Calculated properties

Formula	Symmetry	measured	Functional	Result
Be17Ca12O29	F-43m, cubic	-	HSE06	theoretical least direct gap 5.05 eV
BaCdO2	Pnma, orthorhombic	-	HSE06	theoretical least direct gap 2.40 eV
gamma-BLiO2	-	BLiO2 (P21/c): optical gap = 7.56 eV (vacuum-UV transmission cutoff)	HSE06	theoretical least direct gap 9.26 eV
CI12Zr6	R-3, rhombohedral	-	HSE06	theoretical least direct gap 0.74 eV
FeSi-type OsSi	P213	band gap = 0.34 eV (cubic FeSi type, 300 K), band gap = 0.34 eV (direct)	HSE06	theoretical least direct gap 1.19 eV; theoretical band gap with spin-orbit coupling 0.77 eV
BiAsS3	Pnma	-	HSE06	theoretical least direct gap 1.18 eV
Magnéli phase O7V4	-	band gap = 0.15 eV	HSE06	theoretical least direct gap 0.97 eV
CaNbO4	P21/c	-	HSE06	theoretical least direct gap 3.84 eV; theoretical band gap with spin-orbit coupling 3.84 eV; density 4.33 g/cm³; energy above competing phases 85 meV/atom